1. Ge3SnHf2O9 (space group P4/mmm), at 1.5 GPa: r2SCAN mean atomic volume 13 A^3/atom
2. BaZn<sub>2</sub>Bi<sub>2</sub> (space group I4/mmm, #139), uniaxial strain ∥ [110]: +0.5%: PBEsol mean atomic volume 27 A^3/atom
3. NbMo<sub>2</sub>O<sub>8</sub> (space group P-3m1, #164): r²SCAN+rVV10 mean atomic volume 15 A^3/atom
4. C2N2Te2 (space group P212121): HSE06+D3 mean atomic volume 25 A^3/atom
5. Co<sub>2</sub>PtAl<sub>3</sub> (space group P4/mmm, #123): r2SCAN mean atomic volume 12 A^3/atom
6. Ti<sub>3</sub>NbZn<sub>8</sub> (space group P3m1, #156): r2SCAN mean atomic volume 15 A^3/atom
7. MgCdZn<sub>4</sub>S<sub>6</sub> (space group Cm, #8): PBEsol mean atomic volume 21 A^3/atom
8. TiZr<sub>2</sub>C<sub>2</sub> (space group Immm, #71), ε<sub>biax</sub> = +2% in the (001) plane: PBEsol mean atomic volume 14 A^3/atom
9. La4Y4SnGe3O2 (space group Amm2): MACE-MPA-0 (machine-learned potential) mean atomic volume 25 A^3/atom
10. C<sub>18</sub>H<sub>10</sub>Cl<sub>2</sub>N<sub>2</sub>O<sub>4</sub> (space group P2<sub>1</sub>/c, #14): r²SCAN+D3(BJ) mean atomic volume 10 A^3/atom [measured: volume 10.73 Å³/atom (300 K, diffraction)]
11. SrCd<sub>6</sub>ZnAg<sub>3</sub> (space group Amm2, #38), external pressure of 2 GPa: PET-OMAD-S (machine-learned potential) mean atomic volume 21 A^3/atom
12. KPH (space group P1, #1), uniaxial strain ∥ [100]: -1.5%: PET-OMat-S (machine-learned potential) mean atomic volume 26 A^3/atom